DFT results

PET-MAD-S 1.6 (machine-learned potential) run on GaAlAsSb (R3m) finished: elastic constant C44 = 30.22 GPa
DFT-PBEsol run on SbAsTa2O8 (P1) finished: longitudinal speed of sound in a polycrystal = 4.508 km/s, transverse speed of sound in a polycrystal = 2.657 km/s, elastic Debye temperature = 372.7 K
DFT-PBE run on rhombohedral TaNbC2(10-10) (R-3m, no. 166), 5.5 Å thick film finished: work function = 4.2 eV
DFT-PBEsol run on LaPt5 (P6/mmm) finished: density of states within about 0.4 eV of the Fermi level = 0.642 states/eV per atom
DFT-r2SCAN run on trigonal Bi7AsSe4 (P3m1, no. 156) (remark: doubtful) finished: density of states within about 0.4 eV of the Fermi level = 0.426 states/eV per atom
DFT-PBEsol run on orthorhombic GaNbO4(010) (Cmmm, no. 65), 10.0 Å thick film finished: ionization potential = 7.2 eV
revPBE run on orthorhombic V2NbTa2C5(001) (Immm, no. 71), 23.0 Å thick film finished: density of states within about 0.2 eV of the Fermi level = 0.519 states/eV per atom
WC run on GaAs (R-3m), (0001) surface, 6.7 Å film finished: ionization potential = 4.6 eV [experiment: GaAs (F-43m): ionisation energy 5.5 eV (photoemission threshold)]
DFT-PBE run on tetragonal Pb3SnSeTe3(110) (P4/mmm, no. 123), 12.9 Å thick film finished: ionization potential = 4.3 eV
LDA (VWN) run on cubic SrLi3 (Fm-3m, no. 225) finished: density of states within about 0.4 eV of the Fermi level = 0.806 states/eV per atom
DFT (LDA) run on orthorhombic Sn2SiGeO8 (Immm, no. 71) finished: energy of formation = -2.1 eV per atom
DFT-PBE run on trigonal HgZnBiBr(11-20) (P3m1, no. 156), 9.4 Å thick film finished: electron affinity = 4.2 eV
DFT-PBEsol run on monoclinic NiCu4Al5(010) (Cm, no. 8), 4.1 Å thick film finished: work function = 4.6 eV
DFT-r2SCAN run on TiSi2, (001) film, about 7 Å thick, with Al for the outermost Si finished: work function = 4.5 eV
PBE+D3 run on trigonal InGa3Se3S (P3m1, no. 156), Cd_In defect, (0001) biaxial strain ε_∥ = +2% (ordered-cell indexing), 1 of 4 sublattice sites (remark: doubtful) finished: net spin moment of the cell = 0.197 μB, largest spin moment on one atom = 0.031 μB
HSE06@PBE run on GeSiO4 (C2221), (110) surface, 15.0 Å film finished: calculated band gap = 6.1 eV
DFT (LDA) run on ZrTiNbN3 (C2) finished: density of states within about 0.4 eV of the Fermi level = 0.411 states/eV per atom
DFT-PBEsol run on zinc-blende ZnSe (F-43m), (110) surface, 8.0 Å film finished: calculated band gap = 1.9 eV [experiment: bulk ZnSe (F-43m): band gap 2.58 eV (298 K, direct)]
DFT-PBEsol run on ilmenite-type LiNbO3(11-20) (R-3, no. 148), 5.2 Å thick film finished: calculated band gap = 3.7 eV [experiment: bulk LiNbO3 (R3c): band gap 3.76 eV (powder, diffuse reflectance)]
r²SCAN+rVV10 run on hexagonal Ti3Pb (P63/mmc, no. 194) finished: calculated band gap = 0.0 eV
DFT-PBEsol run on L12 MnPt3(111), 15.6 Å thick film finished: net moment = 1.1 μB per atom
r²SCAN+rVV10 run on AlB2-type HfB2 (P6/mmm, no. 191) (remark: doubtful: it includes the strain energy of another functional's geometry) finished: energy of formation = -1.1 eV per atom [experiment: formation enthalpy -335.98 kJ/mol (AlB2 type, 298 K)]
SevenNet-0 (machine-learned potential) run on monoclinic FeCo3(100) (P2/m, no. 10), 8.4 Å thick film finished: surface energy = 2.4 J/m²
DFT-r2SCAN run on diamond (C) finished: lattice constant a = 3.563 Å, density = 3.527 g/cm³, mean distance to the nearest neighbour = 1.543 Å, shortest distance between two atoms other than H = 1.543 Å [experiment: a = 3.567 Å (diamond, natural diamond), density 3.52 g/cm³ (diamond, 300 K)]